Within r²SCAN, LaGa2Al2 (I4/mmm) is found to have a V/N of 20 A^3/atom.
Ga2TeSe2 (I41md) was studied in r²SCANh, where its V/N equals 29 A^3/atom. In experiments on it, the volume is 28.26 Å³/atom (diffraction).
NdRh6Sb4 (P-6m2) was studied in r²SCAN+rVV10, where its V/N equals 18 A^3/atom.
Within HSE, Bi3InO16Ta4 (P2, No. 3) is found to have a V/N of 14 A^3/atom.
Within r²SCAN, C14 Mn2Nb is found to have a V/N of 15 A^3/atom.
Within r²SCAN, InS4Sc2 (Fd-3m, No. 227) is found to have a V/N of 23 A^3/atom.
Within r²SCAN, MoTaTi (C2/m, No. 12) is found to have a V/N of 17 A^3/atom.
Ir3S8 (R-3, No. 148) was studied in r²SCAN, where its V/N equals 17 A^3/atom.
MnNi5 (Cmmm, No. 65) was studied in OFR2, where its V/N equals 11 A^3/atom.
Si10TaV2W2 (P6222, No. 180) was studied in r²SCAN, where its V/N equals 13 A^3/atom.
Within r²SCAN, B2BaS4 (Cc, No. 9) is found to have a V/N of 22 A^3/atom. Experiment gives B2BaS4 (Cc) a volume of 20.99 Å³/atom (diffraction).
O6PdSrTe (P312, No. 149) was studied in r²SCAN+rVV10, where its V/N equals 14 A^3/atom.